{"formula": "InNi2Au3", "sg": "P-6m2, hexagonal", "xc": "r²SCAN", "lowest optical-branch frequency at the BZ center (negative for an imaginary mode) [1/cm]": 31.46}
{"formula": "SiSbSe3", "sg": "R-3", "xc": "rVV10", "lowest optical-branch frequency at the BZ center (negative for an imaginary mode) [1/cm]": 35.81}
{"formula": "Fe2Pt", "sg": "Fd-3m", "xc": "PET-OMat-S (machine-learned potential)", "lowest optical-branch frequency at the BZ center (negative for an imaginary mode) [1/cm]": 105.5}
{"formula": "PbCsSb", "sg": "P6_3mc, hexagonal", "xc": "DFT-LDA", "lowest optical-branch frequency at the BZ center (negative for an imaginary mode) [1/cm]": 29.15}
{"formula": "Pb2TeI2", "sg": "R-3m", "xc": "optB88-vdW", "lowest optical-branch frequency at the BZ center (negative for an imaginary mode) [1/cm]": 36.94}
{"formula": "SnZrTe4", "sg": "I-4, tetragonal", "xc": "r²SCAN", "lowest optical-branch frequency at the BZ center (negative for an imaginary mode) [1/cm]": 32.00}
{"formula": "ordered GaP0.25As0.25Sb0.5", "sg": "R3m, rhombohedral", "case": "P = 6 GPa", "xc": "SevenNet-l3i5 (machine-learned potential)", "lowest optical-branch frequency at the BZ center (negative for an imaginary mode) [1/cm]": 36.21}
{"formula": "TiV2N", "sg": "P4/nmm", "xc": "GGA-PBEsol", "lowest optical-branch frequency at the BZ center (negative for an imaginary mode) [1/cm]": 118.8, "phonon-induced electrical resistivity parallel to the basal plane at 300 K [μΩ cm]": 29.25, "c-axis electron-phonon resistivity at 300 K [μΩ cm]": 48.90, "electron-phonon coupling strength λ": 0.466, "mean free path of electrons at 300 K [nm]": 3.576}
{"formula": "AlInTi2C", "sg": "P4/mmm, tetragonal", "xc": "GGA-PBEsol", "lowest optical-branch frequency at the BZ center (negative for an imaginary mode) [1/cm]": 162.7, "phonon-induced electrical resistivity parallel to the basal plane at 300 K [μΩ cm]": 42.23, "c-axis electron-phonon resistivity at 300 K [μΩ cm]": 40.35, "electron-phonon coupling strength λ": 0.488, "mean free path of electrons at 300 K [nm]": 3.388}
{"formula": "LaNa2CsCl6", "sg": "R3, rhombohedral", "case": "lattice fixed to that of CsNa2YCl6", "xc": "r²SCAN", "lowest optical-branch frequency at the BZ center (negative for an imaginary mode) [1/cm]": 44.34, "ε∞ (isotropic average)": 2.625, "isotropically averaged refractive index n(λ → ∞)": 1.620, "signed birefringence (nε − nω)": -0.014}
{"formula": "ordered BBr0.5I2.5", "sg": "Pm, monoclinic", "case": "P = 4 GPa", "xc": "PET-OMat-S+D3(BJ) (machine-learned potential)", "lowest optical-branch frequency at the BZ center (negative for an imaginary mode) [1/cm]": 28.27}
{"formula": "CrYF6", "sg": "R-3, rhombohedral", "case": "(0001)-plane biaxial strain: -4.5%, cell clamped out of plane", "xc": "GGA-PBEsol", "lowest optical-branch frequency at the BZ center (negative for an imaginary mode) [1/cm]": 80.97}
{"formula": "KCsPF6", "sg": "P3m1, trigonal", "xc": "GGA-PBEsol", "lowest optical-branch frequency at the BZ center (negative for an imaginary mode) [1/cm]": 47.77}
{"formula": "CuAuSrSi2", "sg": "I-4m2, tetragonal", "case": "[001] axis strained uniaxially by -0.8%", "xc": "r²SCAN", "lowest optical-branch frequency at the BZ center (negative for an imaginary mode) [1/cm]": 69.09}
{"formula": "Zn3Be2SSe4", "sg": "R3m, rhombohedral", "case": "P = 6 GPa", "xc": "GGA-PBEsol", "lowest optical-branch frequency at the BZ center (negative for an imaginary mode) [1/cm]": 37.27, "ε∞ (isotropic average)": 6.600, "isotropically averaged refractive index n(λ → ∞)": 2.569, "signed birefringence (nε − nω)": 0.026}
{"formula": "ordered W0.75Mo0.25", "sg": "Cmmm, orthorhombic", "case": "lattice fixed to that of W3Cr", "xc": "r²SCAN", "lowest optical-branch frequency at the BZ center (negative for an imaginary mode) [1/cm]": 110.8}
{"formula": "AlPt2V", "sg": "Fm-3m, cubic", "xc": "r²SCAN", "lowest optical-branch frequency at the BZ center (negative for an imaginary mode) [1/cm]": 70.59}
{"formula": "CuAlF6", "sg": "R-3", "xc": "HSE", "lowest optical-branch frequency at the BZ center (negative for an imaginary mode) [1/cm]": 132.8}
{"formula": "Nb3Si5As", "sg": "C2", "xc": "HISS", "lowest optical-branch frequency at the BZ center (negative for an imaginary mode) [1/cm]": 156.5}
{"formula": "alpha-Li2O", "case": "+6.75% shear, axes [001] and [110]", "xc": "r²SCAN", "lowest optical-branch frequency at the BZ center (negative for an imaginary mode) [1/cm]": 402.4, "ε∞ (isotropic average)": 2.740, "isotropically averaged refractive index n(λ → ∞)": 1.655, "expt.": "unstrained Li2O (Fm-3m): electronic permittivity 2.68 (infrared reflectivity); unstrained Li2O (cubic, Fm-3m): refractive index 1.644 (at 589 nm, 298 K)"}
{"formula": "ordered W0.25Mo0.75S2", "sg": "P-6m2, hexagonal", "case": "+1.12% shear, axes [1-100] and [0001]", "xc": "GFN1-xTB (tight binding)", "remark": "doubtful: it relaxed to a cell whose proportions differ from the given one's by over 8%", "lowest optical-branch frequency at the BZ center (negative for an imaginary mode) [1/cm]": 13.96}
{"formula": "VTiSi", "sg": "P4/nmm, tetragonal", "case": "[100] axis strained uniaxially by +1%", "xc": "GGA-PBEsol", "lowest optical-branch frequency at the BZ center (negative for an imaginary mode) [1/cm]": 163.9}
{"formula": "ordered In0.5Ga0.5BAs2", "sg": "Amm2, orthorhombic", "case": "lattice fixed to that of InGaB2P4", "xc": "GGA-PBEsol", "lowest optical-branch frequency at the BZ center (negative for an imaginary mode) [1/cm]": -34.24}
{"formula": "SnPbTe2", "sg": "R3m, rhombohedral", "xc": "SevenNet-0 (machine-learned potential)", "lowest optical-branch frequency at the BZ center (negative for an imaginary mode) [1/cm]": 40.79}
{"formula": "2H-CrS2", "sg": "P6_3/mmc, hexagonal", "xc": "PET-MAD-S 1.6+D3(BJ) (machine-learned potential)", "lowest optical-branch frequency at the BZ center (negative for an imaginary mode) [1/cm]": 32.41}
{"formula": "YAuS2", "sg": "R-3m", "xc": "r²SCAN", "lowest optical-branch frequency at the BZ center (negative for an imaginary mode) [1/cm]": 65.67, "average κL at 300 K [W/(m K)]": 4.350, "phonon thermal conductivity perpendicular to the c-axis at 300 K [W/(m K)]": 4.053, "c-axis lattice thermal conductivity at 300 K [W/(m K)]": 4.945, "orientation-averaged phonon thermal conductivity at 300 K for isotopically pure material [W/(m K)]": 4.357}
{"formula": "ordered AlAs0.5Sb0.5", "sg": "P-4m2, tetragonal", "case": "(001) in-plane biaxial strain of -1.2%", "xc": "GGA-PBEsol", "lowest optical-branch frequency at the BZ center (negative for an imaginary mode) [1/cm]": 71.38, "average κL at 300 K [W/(m K)]": 36.95, "phonon thermal conductivity perpendicular to the c-axis at 300 K [W/(m K)]": 37.77, "c-axis lattice thermal conductivity at 300 K [W/(m K)]": 35.30, "orientation-averaged phonon thermal conductivity at 300 K for isotopically pure material [W/(m K)]": 37.55}
{"formula": "Y2C3N6", "sg": "C2/m", "case": "-4.5% biaxial strain in the (001) plane, other dimensions held", "xc": "GGA-PBEsol", "lowest optical-branch frequency at the BZ center (negative for an imaginary mode) [1/cm]": 116.6}
{"formula": "ScAgI4", "sg": "I-4, tetragonal", "case": "P = 3 GPa", "xc": "r2SCAN+D3(BJ)-ATM", "lowest optical-branch frequency at the BZ center (negative for an imaginary mode) [1/cm]": 35.09, "ε∞ (isotropic average)": 5.001, "isotropically averaged refractive index n(λ → ∞)": 2.236, "signed birefringence (nε − nω)": -0.024}
{"formula": "2H-WS2", "sg": "P63/mmc", "case": "+4.5% shear strain between [0001] and [1-100]", "xc": "GFN1-xTB (tight binding)", "remark": "doubtful: it relaxed to a cell whose proportions differ from the given one's by over 8%", "lowest optical-branch frequency at the BZ center (negative for an imaginary mode) [1/cm]": 19.65}
{"formula": "LiCdSb", "sg": "P63mc", "xc": "GGA-PBEsol", "lowest optical-branch frequency at the BZ center (negative for an imaginary mode) [1/cm]": 42.74}
{"formula": "AlCuNi", "sg": "Cmcm, orthorhombic", "xc": "DFT-LDA", "lowest optical-branch frequency at the BZ center (negative for an imaginary mode) [1/cm]": 84.54}